Computed values

Sb4S3Te3 [C2/m], +1% biaxial strain parallel to (001)
functional: PET-OMat-S+D3(BJ) (machine-learned potential)
strain-induced change in total energy: 1.039 meV atom⁻¹
mean in-plane stress σ∥ (positive = tensile): 0.577 GPa

In3Ga2Al3P8 (indium gallium aluminum phosphide) [Cm], -1.5% biaxial strain parallel to (001)
functional: PET-MAD-S 1.6 (machine-learned potential)
volume per atom: 22 A^3/atom

Fe-Pt-Pd-Ni compound FePtPdNi [Pmmm], -2.4% biaxial strain parallel to (010)
functional: SevenNet-0 (machine-learned potential)
volume per atom: 13 A^3/atom

Mn2SeSO8 [Amm2], no spin
functional: PBEsol+U
energy relative to the FM-initialized state: 4176 meV per Mn atom

LuGaO3 (lutetium gallium oxide) [R3c]
functional: DFT-PBE
frequency of the lowest Γ-point optical mode (negative values denote imaginary frequencies): 120.0 cm^-1

BaSrTi2O6 [P4/mmm], -0.5% uniaxial strain along [001]
functional: r²SCAN+D3(BJ)
volume per atom: 12 A^3/atom

Sc6InAlN8 (scandium indium aluminum nitride) [P-42m]
functional: DFT (LDA)
remark: doubtful: it includes the strain energy of another functional's geometry
E_f: -1.7 eV atom⁻¹

Te [Pm-3m], -2.4% biaxial strain in the (001) plane
functional: PET-OMAD-S (machine-learned potential)
strain-induced change in total energy: 10.58 meV atom⁻¹
mean in-plane stress σ∥ (positive = tensile): -2.535 GPa

zirconium titanate (ZrTiO4) [Pmmm], ε = +2% along [001], all other strain components zero
functional: DFT-PBE
calculated VBM–CBM gap: 1.8 eV
experimental value: unstrained ZrTiO4 (alloy, Pbcn): band gap = 3.65 eV (diffuse reflectance at room temperature)

V2Fe12Ni9B6 [Fm-3m]
functional: DFT-PBE
net magnetic moment μ: 0.6 μB per atom

Pb2SnTiS6 [Amm2], at 4 GPa
functional: DFT-PBEsol
mass density: 5.828 g/cm^3
nearest-neighbor distance averaged over all atoms: 2.395 Å
smallest first-neighbour distance of titanium: 2.235 Å
maximum distance from Ti to its first-shell neighbors: 2.356 Å
relative volume change: -19.04 %

Hf4CrN5 (hafnium chromium nitride) [I4/m], -3% biaxial strain parallel to (001)
functional: RPBE
calculated VBM–CBM gap: 0.0 eV

TaSbCl [P3m1]
functional: PBE+D3(BJ)
E_f: -0.4 eV atom⁻¹

CsCl-type LiAu [Pm-3m]
functional: DFT-PBEsol
mass density: 11.83 g/cm^3
a: 3.059 Å

rock-salt CaS [Fm-3m], at 3 GPa
functional: DFT-HSE06
calculated VBM–CBM gap: 3.5 eV
experimental value: CaS (Fm-3m) at ambient pressure: band gap = 4.5 eV

Sr2ZrRuO6 (strontium zirconium ruthenium oxide) [P4/mmm], P4mm symmetry prior to optimization
functional: DFT-PBE
net magnetic moment μ: 0.2 μB per atom

NiGaF5 (nickel gallium fluoride) [Cmcm]
functional: DFT-r2SCAN
net magnetic moment μ: 0.0 μB per atom

Ni-Al compound Ni3Al2 [P4/mmm], +2.25% biaxial strain parallel to (001)
functional: DFT-PBEsol
volume per atom: 12 A^3/atom

CaTlGaN2 (calcium thallium gallium nitride) [Cm]
functional: HSE06@PBE
calculated VBM–CBM gap: 1.1 eV

In2BSb3 [P-3m1]
functional: PET-OMAD-S (machine-learned potential)
volume per atom: 23 A^3/atom

AlB3N4 [P-6m2]
functional: rVV10
a: 2.713 Å
lattice parameter c: 13.76 Å
mass density: 2.185 g/cm^3
nearest-neighbor distance averaged over all atoms: 1.567 Å

ZnO [P4/mmm], +1.2% biaxial strain in the (001) plane
functional: rVV10
strain perpendicular to the (001) plane: 0.159 %

HfSnSi2O8 [I-4m2]
functional: MACE-MPA-0 (machine-learned potential)
bulk modulus B0: 205 GPa

tetragonal hafnium oxide
functional: GW (G0W0@PBEsol)
calculated minimum vertical band gap: 6.317 eV
experimental value: HfO2 (monoclinic, P21/c): smallest direct gap = 5.61 eV (powder, 300 K, diffuse reflectance)

Co-Fe compound CoFe [P-6m2]
functional: BLYP
resistivity–mean free path product in the basal plane: 4.221 10⁻¹⁶ Ω m²
product of resistivity and electron mean free path along the c direction: 4.232 10⁻¹⁶ Ω m²

GeSi3O8 [Pmmm], 10 GPa
functional: DFT-PBEsol
volume per atom: 8 A^3/atom

Mg2Cd2Se3Te [Cm], +1.2% biaxial strain parallel to (001)
functional: PBE+D3(BJ)
strain-induced change in total energy: 1.238 meV atom⁻¹
mean in-plane stress σ∥ (positive = tensile): 0.588 GPa

ZrTi3O8 (zirconium titanium oxide) [Pm]
functional: SCAN
calculated minimum vertical band gap: 3.618 eV

Sn3Se5Te, 2D form
functional: vdW-DF-cx
remark: doubtful
IP: 5.4 eV

FeSi-type RhSn, uniaxial strain ∥ [110]: +1%
functional: DFT-PBEsol
strain-induced change in total energy: 0.725 meV atom⁻¹
longitudinal stress in uniaxial tension (+) or compression (−): 1.283 GPa

vacancy-ordered double perovskite rubidium hexachlorotellurate
functional: DFT (LDA)
reciprocal of the direction-averaged inverse hole effective mass: 1.421 m_0

cubic strontium zirconate [Pm-3m], 6 GPa
functional: PET-OMat-S (machine-learned potential)
volume per atom: 14 A^3/atom
experimental value: SrZrO3 (Pnma) at ambient pressure: volume = 13.79 Å³/atom (diffraction)